Q: What does vdW-DF3-opt1 give for D022 NbPd₃?
A: The volume is 15.2 Å³/atom.
Experimentally, it has a volume of 15.01 Å³/atom (diffraction).

Q: What does SCAN give for B2 PdCu (Pm-3m) (at 4 GPa)?
A: The density of states within about 0.2 eV of the Fermi level is 0.869 states/eV per atom and the mean Fermi velocity is 3.378 10⁵ m/s.

Task: estimate the GGA-PBEsol result for In3Al2Bi2 (C2/m) (on the lattice of In3Ga2Bi2) (remark: without LO-TO splitting).
Answer: highest zone-center phonon 323 cm-1

Q: What does revPBE0 give for ferroelectric orthorhombic zirconium oxide?
A: The calculated band gap is 6.31 eV.
As measured, ZrO2 (phase not stated) has a band gap of 5.8 eV (gate oxide).

Q: What does evGW@r²SCAN give for CsAg₂Cl₂I (#11)?
A: The calculated band gap is 4.57 eV.

Q: What does DSH give for Ca₄Bi₂O (#139) (+3% shear strain between [100] and [001])?
A: The calculated band gap is 1.63 eV.

Task: estimate the DFT-LDA result for LiRuBr₆ (#148) (remark: not the ground state).
Answer: magnetic moment 0.15 μB/atom

Task: estimate the GGA-PBEsol result for SrAgCu₂ (#166).
Answer: lowest optical phonon at the zone centre (negative if imaginary) 63.68 cm⁻¹, resistivity from phonons at 300 K (in the basal plane) 8.155 μΩ cm, resistivity from phonons at 300 K (along c) 26.62 μΩ cm, electron-phonon coupling constant λ 0.297 and electrons' mean free path at 300 K 12.68 nm